Simulation summary

Within r²SCAN, Ba4Se8SiSn (space group #6) (remark: without LO-TO splitting) is found to have a top optical phonon of 422 cm⁻¹.
H2S3SeY2 (space group #6) (under uniaxial strain of +0.75% in the [010] direction) was studied in HSE06+D3(BJ) (remark: without LO-TO splitting), where its top optical phonon equals 2667 cm⁻¹.
Within BLYP, AgCl6GeTl (space group #149) (remark: without LO-TO splitting) is found to have a top optical phonon of 246 cm⁻¹.
Within MACE-MPA-0 (machine-learned potential), NbP2Ti (space group #164) (in the TiWP2 lattice) (remark: without LO-TO splitting) is found to have a top optical phonon of 427 cm⁻¹.
ZnPSeS2 (space group C2/m) was studied in HSE06+D3 (remark: without LO-TO splitting), where its top optical phonon equals 583 cm⁻¹.
CuNbTiW (space group #47) was studied in MACE-MPA-0 (machine-learned potential) (remark: without LO-TO splitting), where its top optical phonon equals 222 cm⁻¹.
ScZrV2Sb2 (space group I4mm) was studied in HSE (remark: without LO-TO splitting), where its top optical phonon equals 292 cm⁻¹.
Within EAM (force field), L10 titanium aluminide (remark: without LO-TO splitting) is found to have a top optical phonon of 411 cm⁻¹.
CaGa2O7P2 (space group #155) was studied in GGA-PBEsol (remark: without LO-TO splitting), where its top optical phonon equals 990 cm⁻¹.
Within GGA-PBEsol, scheelite-type barium molybdate (space group #88) (ε_biax = -1.5% in the (001) plane) (remark: without LO-TO splitting) is found to have a top optical phonon of 898 cm⁻¹. In the lab, unstrained BaMoO4 (I41/a) shows a highest zone-centre phonon of 892 cm⁻¹ (spontaneous Raman).
Within HSE06+D3(BJ), Mo2S7SeW2 (space group #156) (ε_biax = +1.5% in the (0001) plane) (remark: without LO-TO splitting) is found to have a top optical phonon of 495 cm⁻¹.
Within GGA-PBEsol, F6MnSn (space group #2) (in the CuSnF6 lattice) (remark: without LO-TO splitting) is found to have a top optical phonon of 548 cm⁻¹.
C2Cr2Sr (space group #139) (+1% biaxial strain parallel to (001), zero out-of-plane strain) was studied in GGA-PBEsol (remark: without LO-TO splitting), where its top optical phonon equals 620 cm⁻¹.
CsGeI6Sb (space group #149) (under 2 GPa pressure) was studied in MACE-MPA-0 (machine-learned potential) (remark: without LO-TO splitting), where its top optical phonon equals 168 cm⁻¹.
Pb4Se2STe (space group Cm) (+1% uniaxial strain along [001]) was studied in PET-MAD-S 1.6 (machine-learned potential) (remark: without LO-TO splitting), where its top optical phonon equals 169 cm⁻¹.
Within r²SCAN, H5KRb4 (space group #166) (-3% biaxial strain parallel to (0001), zero out-of-plane strain) (remark: without LO-TO splitting) is found to have a top optical phonon of 803 cm⁻¹.